Crystal, Symmetry, Case, Method, Remark, Result, lab value
WReO6, "Cmmm, No. 65", -, PET-OMAD-S (machine-learned potential), -, lowest optical phonon at the zone centre (negative if imaginary) 20.92 cm⁻¹, -
Sb2STe2, R3m, -, GLLB-SC, -, hole mass (harmonic mean over directions) 0.135 m_e, -
CaZnO2, "R-3m, No. 166", -, PBE, doubtful: it includes the strain energy of another functional's geometry, energy relative to the I41/amd structure 21.64 meV/atom, -
Heusler Ru2HfSn, "Fm-3m, No. 225", -, AM05, -, Poisson's ratio (Hill average) 0.265; longitudinal speed of sound in a polycrystal 5.462 km/s; transverse speed of sound in a polycrystal 3.088 km/s; elastic Debye temperature 403.9 K, -
zinc-blende InN, -, -, GFN1-xTB (tight binding), -, volume 17.4 Å³ per atom, InN (P63mc): volume = 15.39 Å³/atom (diffraction)
InSbCl3I3, "P3, No. 143", -, GW (G₀W₀@PBE), -, calculated smallest direct gap 3.363 eV, -
LaNi2SnPb, "I4mm, No. 107", -, PBE, -, density of states within about 0.2 eV of the Fermi level 0.818 states/eV per atom, -
Fe5Pt3, "Cmmm, No. 65", -, PBEsol, -, density of states within about 0.2 eV of the Fermi level 0.891 states/eV per atom; spin polarisation near the Fermi level -55.06 %; largest spin moment on one atom 2.974 μB, -
L10 AuCu, P4/mmm, -, CHGNet 0.3.0 (machine-learned potential), -, bulk modulus 136 GPa, "AuCu (alloy, Fm-3m): bulk modulus = 163 GPa ((C11+2C12)/3 from measured elastic constants)"
ordered Si0.5Ge0.5, "Pmma, No. 51", -1% biaxial strain in the (001) plane, PBE, -, lowest optical phonon at the zone centre (negative if imaginary) 100.3 cm⁻¹, -
VReS4, -, "2D form, on the lattice of WReS4", PBE, -, electron affinity 4.71 eV, -
ordered GeS0.375Se0.5Te0.125, "Pm, No. 6", -, rev-vdW-DF2, -, shortest distance from Ge to its first shell of neighbours 2.437 Å; longest distance from Ge to its first shell of neighbours 2.812 Å, -
ordered Mg0.5Cd0.5SnSe2, "Cmmm, No. 65", +0.8% uniaxial strain along [001], PBE, -, "density of states within about 0.2 eV of the Fermi level 0.150 states/eV per atom; energy relative to the unstrained cell 0.254 meV/atom; uniaxial stress, positive in tension 0.454 GPa", -
NaYBi, I4/mmm, -1.5% biaxial strain in the (001) plane, MACE-MPA-0 (machine-learned potential), -, volume 28.2 Å³ per atom, -
WHfSe4, "P3m1, No. 156", -, PET-OMat-S (machine-learned potential), doubtful: it includes the strain energy of another functional's geometry, formation energy -0.73 eV per atom, -
BeCd2HgTe4, "Pmm2, No. 25", -, PBEsol, -, electron effective mass 0.07 electron masses, -
WCrRu2N4, P3m1, -, PBEsol, not the ground state, magnetic moment 0.22 μB per atom, -
NaCaCo2F7, Imma, -, r2SCAN, -, largest spin moment on one atom 2.760 μB, -
Ba3CoPtO6, "C2/c, No. 15", -, PBE+U, -, largest spin moment on one atom 2.690 μB, -
ordered Sr5Ge1.5Si1.5, "F222, No. 22", -1.5% biaxial strain in the (100) plane, PBEsol, doubtful, density of states within about 0.4 eV of the Fermi level 0.481 states/eV per atom, -
ilmenite-type ZnSiO3, -, -, GW (G₀W₀@PBE), -, calculated band gap 6.19 eV, -
Pb3SnTi2O9, "P4mm, No. 99", -, PBE+U, -, electron effective mass 0.50 electron masses, -
ZnSiN2, "R3m, No. 160", -, LDA (VWN), -, calculated band gap 0.69 eV, -
Sr2TiSnO6, "I4/m, No. 87", at 2 GPa, PBE, -, lowest optical phonon at the zone centre (negative if imaginary) -43.33 cm⁻¹; mean electronic relative permittivity 4.970; long-wavelength refractive index (mean over directions) 2.229; birefringence (extraordinary less ordinary index) 0.018, -